{"formula": "Li11BiO7", "sg": "C2/c, monoclinic", "xc": "r2SCAN", "volume [Å³/atom]": 9.4}
{"formula": "TaSeS3", "sg": "P-1, triclinic", "xc": "r2SCAN+rVV10", "volume [Å³/atom]": 22.3}
{"formula": "PtGeS", "sg": "Pmn21, orthorhombic", "xc": "r2SCAN", "volume [Å³/atom]": 17.7}
{"formula": "TaVP", "sg": "I4/mmm", "xc": "PBEsol", "volume [Å³/atom]": 13.7}
{"formula": "Bi2O2(C4O4)", "sg": "P-1", "xc": "r2SCAN+rVV10", "volume [Å³/atom]": 13.8}
{"formula": "Lu2AgCuTe4", "sg": "P3m1", "xc": "r2SCAN+rVV10", "volume [Å³/atom]": 28.6}
{"formula": "Pb(SCN)2 (lead thiocyanate)", "sg": "P-4m2, tetragonal", "observed": "Pb(SCN)2 (C2/c): volume 18.62 Å³/atom (diffraction)", "xc": "r2SCAN", "volume [Å³/atom]": 20.4}
{"formula": "RbN3 (rubidium azide)", "sg": "P4/mmm, tetragonal", "xc": "r2SCAN+rVV10", "volume [Å³/atom]": 19.0}